Q: What does r2SCAN give for Na2PtPb3 (space group Cmcm)?
A: The heat of formation is -0.25 eV per atom.

Task: estimate the r²SCAN+rVV10 result for KBeH3 (space group Pnma).
Answer: heat of formation -0.32 eV per atom

Task: estimate the r2SCAN result for Rb2LiGaF6 (space group Fm-3m).
Answer: heat of formation -3.09 eV per atom

Task: estimate the r²SCAN+rVV10 result for cuprous chloride (space group Fm-3m).
Answer: heat of formation -0.46 eV per atom
As measured, CuCl (zincblende, F-43m) has a formation enthalpy of -134.7 kJ/mol, or -0.698 eV/atom (298 K).

Task: estimate the r²SCANh result for ordered Cd0.75Zn0.25S (space group P-43m).
Answer: heat of formation -0.88 eV per atom

Task: estimate the r²SCAN+rVV10 result for K2CuTaS4 (space group C2).
Answer: heat of formation -1.24 eV per atom

Q: What does r²SCAN+rVV10 give for RaAl2Se4 (space group I422)?
A: The heat of formation is -1.49 eV per atom.

Q: What does PBE give for YPd2 (space group Imma)?
A: The heat of formation is -0.77 eV per atom.

Task: estimate the PBE result for D024 HfPd3 (space group P63/mmc).
Answer: heat of formation -0.86 eV per atom
Experiment gives it a formation enthalpy of -354 kJ/mol, or -0.917 eV per atom.

Task: estimate the r2SCAN result for La3Co (space group Pnma).
Answer: heat of formation -0.02 eV per atom

Q: What does r2SCAN give for LiAlVO3 (space group C2/m)?
A: The heat of formation is -2.69 eV per atom.

Task: estimate the PBE result for Cs3Tl2Pb (space group I4/mmm).
Answer: heat of formation -0.14 eV per atom

Task: estimate the r2SCAN result for VWN2 (space group P63/mmc) (treated as non-magnetic).
Answer: heat of formation -0.63 eV per atom

Task: estimate the r2SCAN result for Ca2Ni2GaSi3 (space group Amm2).
Answer: heat of formation -0.59 eV per atom

Q: What does r2SCAN give for BaOs2O6 (space group P63/mcm)?
A: The heat of formation is -1.67 eV per atom.

Task: estimate the PBEsol result for LiGeBO4 (space group I-4).
Answer: heat of formation -2.16 eV per atom

Task: estimate the r2SCAN result for Ti3NiGa2 (space group P-6m2).
Answer: heat of formation -0.36 eV per atom

Task: estimate the r²SCAN+rVV10 result for MnCrSBr2 (space group Cm).
Answer: heat of formation -1.03 eV per atom

Q: What does PBE give for Mn2FeSn3 (space group Cmmm)?
A: The heat of formation is -0.01 eV per atom.

Q: What does r²SCAN+U+rVV10 give for NaCrCl3 (space group C2221)?
A: The heat of formation is -1.59 eV per atom.

Q: What does r²SCAN+rVV10 give for zinc hydroxide fluoride (space group P63mc)?
A: The heat of formation is -1.81 eV per atom.

Q: What does r²SCAN+U give for CrAs2O7 (space group P21/c)?
A: The heat of formation is -1.52 eV per atom.

Q: What does r²SCAN+D4 give for (SCl2)(POCl3) (space group C2/m)?
A: The heat of formation is -0.85 eV per atom.

Task: estimate the r2SCAN result for ceria (cerium(IV) oxide).
Answer: heat of formation -3.72 eV per atom
As measured, it has a formation enthalpy of -1088.7 kJ/mol (298 K).